Calculated properties

According to HSE06 hybrid DFT, La2O2Te (I4/mmm) (+2.25% uniaxial strain along [110], other dimensions held) has a calculated Eg (direct) of 2.988 eV.
At the HSE06 hybrid DFT level, carborundum (#156) ((11-20) biaxial strain, ε∥ = +3%, ε⊥ = 0) shows a calculated Eg (direct) of 3.698 eV, an energy relative to the unstrained structure of 33.49 meV per atom and an average in-plane stress (tensile positive) of 16.39 GPa. In the lab, unstrained SiC (3C, F-43m) shows a smallest direct gap of 6.0 eV (298 K).
According to DD-r²SCANH+SOC, Hf2NbS12V5 (#1) has a calculated Eg (direct) of 1.150 eV.
According to r2SCAN meta-GGA, La2O4Sr (#63) has a calculated Eg (direct) of 3.157 eV.
At the DFT-LDA level, CsBH4 (F-43m) shows a calculated Eg (direct) of 5.301 eV.
At the HSE06 hybrid DFT level, Al5P3As2 (Imm2) (at 2 GPa) shows a calculated Eg (direct) of 2.129 eV.
According to mBEEF, Sr2MgSb2 (Cmc21) has a calculated Eg (direct) of 1.622 eV.
At the DFT (PBEsol) level, ordered AlP0.75Sb0.25 (#38) shows a calculated Eg (direct) of 0.434 eV.
At the HSE06 hybrid DFT level, LiVN2 (I-42d) shows a calculated Eg (direct) of 2.735 eV, a harmonic mean of the directional hole effective masses of 1.306 m_0, a Voigt–Reuss–Hill shear modulus of 54.85 GPa, a Young's modulus (Voigt–Reuss–Hill average) of 137.8 GPa, an elastic stiffness constant C11 of 151.4 GPa and an elastic stiffness constant C12 of 40.73 GPa.
At the HSE06 hybrid DFT level, GeH2S (#8) shows a calculated Eg (direct) of 3.400 eV.
According to PBEsol0, ordered Ga0.5Al0.5As0.5Sb0.5 (#160) (sheared by +1.5% between the [11-20] and [0001] axes) has a calculated Eg (direct) of 1.108 eV, an energy relative to the unstrained structure of 0.620 meV per atom and a shearing stress (τ) of 0.524 GPa.
According to HSE06 hybrid DFT, AlHS2 (#160) has a calculated Eg (direct) of 4.500 eV.
According to evGW@r²SCAN, Be2SnSiP4 (I-4) has a calculated Eg (direct) of 2.075 eV.
According to GW (G0W0 from r²SCAN), PdTeO3 (P21/m) (+0.5% biaxial strain in the (001) plane) has a calculated Eg (direct) of 2.179 eV.
At the sX-LDA level, CuC4N3 (Ima2) (on the lattice of AgC4N3) shows a calculated Eg (direct) of 4.514 eV.
At the HSE06 hybrid DFT level, wurtzite zinc telluride (#186) (sheared by +1.8% between the [1-100] and [11-20] axes) shows a calculated Eg (direct) of 2.223 eV. As measured, ZnTe (P63mc) has a band gap of 2.3 eV (nanostructure, micro-photoluminescence of single nanowires at room temperature).
According to SCAN, CaO (Pm-3m) has a calculated Eg (direct) of 3.616 eV. Experiment gives CaO (NaCl structure, Fm-3m) a smallest direct gap of 6.88 eV (2 K, at X).
According to BEEF-vdW, Mg2PbSiAs4 (I-4) has a calculated Eg (direct) of 0.451 eV.
At the r²SCAN+D3(BJ) level, Sn3SeS5 (P3m1) shows a calculated Eg (direct) of 1.652 eV.
According to RS-DDH, Br6K3La (#12) has a calculated Eg (direct) of 7.182 eV.
At the RS-DDH level, ZnTeO4 (P2/c) shows a calculated Eg (direct) of 3.767 eV.
At the mTASK level, alpha-BiB3O6 (C2) shows a calculated Eg (direct) of 6.187 eV.
According to DFT (PBEsol), PtRb2S2 (#71) has a calculated Eg (direct) of 1.835 eV.
According to BEEF-vdW, alpha-molybdenum(IV) telluride (biaxially strained by -1% in the (0001) plane) has a calculated Eg (direct) of 1.062 eV. Measurements on unstrained MoTe2 (P63/mmc) find a smallest direct gap of 1.06 eV (spectroscopic ellipsometry).
According to DFT-LDA, F5KTi (#71) has a calculated Eg (direct) of 4.252 eV.
At the HSE06 hybrid DFT level, Sc5YN6 (Pmmm) shows a calculated Eg (direct) of 0.944 eV.
At the DFT (PBEsol) level, rutile SnO2 (P42/mnm) (-1% uniaxial strain along [001]) shows a calculated Eg (direct) of 0.987 eV. When unstrained SnO2 (P42/mnm) is measured, the band gap is 3.5 eV (approximate).
According to ωB97X, C3Si2Ti (#186) (under uniaxial strain of +1% in the [0001] direction) has a calculated Eg (direct) of 6.790 eV.
At the HSE06+D3 level, Se2Te (#166) (under uniaxial strain of +0.5% in the [1-100] direction) shows a calculated Eg (direct) of 0.614 eV, an energy relative to the unstrained structure of 0.266 meV per atom and a uniaxial normal stress (compression negative) of 0.374 GPa.
At the HSE06 hybrid DFT level, ordered BeHg2Te0.5Se2.5 (#8) (biaxially strained by -1.5% in the (001) plane) shows a calculated Eg (direct) of 1.024 eV, an energy relative to the unstrained structure of 4.118 meV per atom and an average in-plane stress (tensile positive) of -1.753 GPa.
At the r2SCAN meta-GGA level, LaInO3 (P21/m) shows a calculated Eg (direct) of 3.202 eV.
According to r2SCAN meta-GGA, As2Hf2Se (#164) (remark: doubtful: the gap is so narrow that the bands may be crossed or inverted) has a calculated Eg (direct) of 0.482 eV.